HSE run on GaSF, neutral Ga vacancy defect (VGa) in a sheet, 48-site supercell finished: theoretical max. energy gap near EF = 1.730 eV, theoretical energy separation between the highest filled and lowest empty states = 1.730 eV, total magnetic moment per cell = 3 μ_B, largest on-site spin moment = 0.567 μ_B
r²SCAN run on ordered Cs0.5Rb0.5CaBi [P4mm] finished: theoretical max. energy gap near EF = 1.422 eV, theoretical energy separation between the highest filled and lowest empty states = 1.422 eV
LC-ωPBE run on CsClF2 [C2/m] finished: theoretical max. energy gap near EF = 11.72 eV, theoretical energy separation between the highest filled and lowest empty states = 11.72 eV
B3LYP+SOC run on ordered Cd0.4Hg0.2Zn0.4S [Cm] finished: theoretical max. energy gap near EF = 2.216 eV, theoretical energy separation between the highest filled and lowest empty states = 2.216 eV
CAM-B3LYP run on ordered Cs1.5Rb0.5HgSn [Pm], neutral Rb vacancy defect (VRb), 32-site supercell (remark: doubtful) finished: theoretical max. energy gap near EF = 2.191 eV, theoretical energy separation between the highest filled and lowest empty states = 2.191 eV
HSE run on tritin tetraoxide [P2_1/c], substitutional Pd impurity at the Sn site (PdSn) (6-fold site), 1 out of 12 finished: theoretical max. energy gap near EF = 1.487 eV, theoretical energy separation between the highest filled and lowest empty states = 1.487 eV [experiment: Sn3O4 (P21/c): band gap = 2.61 eV (nanostructure, diffuse reflectance)]
r2SCAN+D3(BJ) run on In3Al3B2N8 [Cmm2], neutral Al vacancy (site 2 of 2), 32-atom cell finished: theoretical max. energy gap near EF = 0.632 eV, theoretical energy separation between the highest filled and lowest empty states = 0.000 eV
r2SCAN+rVV10 run on Ti2SnPtS8 [P3m1] finished: theoretical max. energy gap near EF = 0.389 eV, theoretical energy separation between the highest filled and lowest empty states = 0.389 eV
HSE run on RbMgAuTe2 [C2/m], neutral Rb vacancy defect (VRb), 30-site supercell finished: theoretical max. energy gap near EF = 2.620 eV, theoretical energy separation between the highest filled and lowest empty states = 0.000 eV
r2SCAN+rVV10 run on ordered In0.25Al0.75P0.75Sb0.25 [R3m] finished: theoretical max. energy gap near EF = 0.738 eV, theoretical energy separation between the highest filled and lowest empty states = 0.738 eV
r²SCAN run on cassiterite (tin(IV) oxide), substitutional Pd impurity at the Sn site (PdSn), 25% Pd-doped finished: theoretical max. energy gap near EF = 0.460 eV, theoretical energy separation between the highest filled and lowest empty states = 0.460 eV [experiment: undoped SnO2 (P42/mnm): band gap = 3.6 eV (300 K, optical)]
rev-vdW-DF2 run on SnClI [Pnma] finished: theoretical max. energy gap near EF = 2.311 eV, theoretical energy separation between the highest filled and lowest empty states = 2.311 eV
HSE run on PbBi2S4 [R-3m], neutral Bi interstitial (Bi_i), 28-site supercell finished: theoretical max. energy gap near EF = 0.235 eV, theoretical energy separation between the highest filled and lowest empty states = 0.000 eV
DD-r2SCANH+SOC run on ordered Hf0.25Zr0.5Ti0.25O2 [C2/m] finished: theoretical max. energy gap near EF = 4.725 eV, theoretical energy separation between the highest filled and lowest empty states = 4.725 eV
HSE run on CsAgCdTe2 [I-4m2], Bi substituting for Te, 10% Bi finished: theoretical max. energy gap near EF = 0.830 eV, theoretical energy separation between the highest filled and lowest empty states = 0.653 eV, total magnetic moment per cell = 1 μ_B, largest on-site spin moment = 0.285 μ_B
HSE run on Ba2SiSe5 [Cm], neutral Si vacancy defect (VSi), 32-site supercell (remark: doubtful: the cell, or its vacuum, may be too small for this result) finished: theoretical max. energy gap near EF = 1.307 eV, theoretical energy separation between the highest filled and lowest empty states = 1.307 eV
r2SCAN+D3(BJ)-ATM run on WAlO4 [C2/m], substitutional Se impurity at the W site (SeW), 1 out of 6 finished: theoretical max. energy gap near EF = 1.480 eV, theoretical energy separation between the highest filled and lowest empty states = 1.480 eV
GGA-PBEsol run on Ga4B4P5TeSb2 [P1], middle impurity pair finished: theoretical max. energy gap near EF = 0.347 eV, theoretical energy separation between the highest filled and lowest empty states = 0.000 eV
rVV10 run on ordered MoS0.5SeTe0.5 [R3m] finished: theoretical max. energy gap near EF = 0.408 eV, theoretical energy separation between the highest filled and lowest empty states = 0.408 eV
rVV10 run on H4MnPO5F [P-1], neutral O vacancy defect (VO) (site 5 of 5), 24-site supercell finished: theoretical max. energy gap near EF = 1.906 eV, theoretical energy separation between the highest filled and lowest empty states = 1.906 eV
HSE run on CsLiHgSe2 [Cmme], substitutional Ga impurity at the Hg site (GaHg), 1 out of 6 finished: theoretical max. energy gap near EF = 1.785 eV, theoretical energy separation between the highest filled and lowest empty states = 0.000 eV
SCAN0 run on cotunnite HfO2 [Pnma] finished: theoretical max. energy gap near EF = 5.995 eV, theoretical energy separation between the highest filled and lowest empty states = 5.995 eV [experiment: HfO2 (monoclinic, P21/c): band gap = 5.7 eV]
optB88-vdW run on powellite (calcium molybdenum oxide), substitutional Ge impurity at the O site (GeO), 1 out of 16 finished: theoretical max. energy gap near EF = 1.655 eV, theoretical energy separation between the highest filled and lowest empty states = 0.656 eV [experiment: undoped CaMoO4 (tetragonal scheelite, I41/a): band gap = 3.79 eV (powder, UV-vis diffuse reflectance)]
HSE run on ordered LiIn0.5Al0.5Se2 [I-42m] finished: theoretical max. energy gap near EF = 2.553 eV, theoretical energy separation between the highest filled and lowest empty states = 2.553 eV
r²SCAN run on Mg2YBiO6 [R3], neutral Y-on-Mg antisite defect (YMg) (site 1 of 2), 40-site supercell finished: theoretical max. energy gap near EF = 3.107 eV, theoretical energy separation between the highest filled and lowest empty states = 0.000 eV
HSE run on MgCd4S5 [Cm], Cl substituting for S (site 2 of 5), 1 in 15 finished: theoretical max. energy gap near EF = 1.957 eV, theoretical energy separation between the highest filled and lowest empty states = 0.000 eV
HSE run on BiO2 [Pnna], F substituting for O (2-fold site), 1 in 32 finished: theoretical max. energy gap near EF = 1.707 eV, theoretical energy separation between the highest filled and lowest empty states = 0.000 eV [experiment: undoped BiO2 (monoclinic, C2/c): optical gap = 2.0 eV (powder, UV-Vis diffuse reflectance)]
r²SCAN run on Fr5AgSb2 [R-3m] finished: theoretical max. energy gap near EF = 0.628 eV, theoretical energy separation between the highest filled and lowest empty states = 0.628 eV
HSE run on AuCuIn2Te4 [I-4] finished: theoretical max. energy gap near EF = 0.652 eV, theoretical energy separation between the highest filled and lowest empty states = 0.652 eV
DD-RSH-CAM run on Cd5S2SeTe2 [Cm], neutral S vacancy (site 1 of 2), 30-atom cell finished: theoretical max. energy gap near EF = 1.703 eV, theoretical energy separation between the highest filled and lowest empty states = 1.703 eV
GGA-PBEsol run on CuGaTi2O6 [R3], substitutional Mn impurity at the Cu site (MnCu), 1 out of 4 finished: theoretical max. energy gap near EF = 0.892 eV, theoretical energy separation between the highest filled and lowest empty states = 0.000 eV
HSE run on 6H-carborundum [P6_3mc], substitutional Sn impurity at the C site (SnC) (site 3 of 3), 1 out of 24 (remark: doubtful: the cell, or its vacuum, may be too small for this result) finished: theoretical max. energy gap near EF = 0.231 eV, theoretical energy separation between the highest filled and lowest empty states = 0.000 eV [experiment: undoped SiC (6H, P63mc): band gap = 3.03 eV (0 K, indirect)]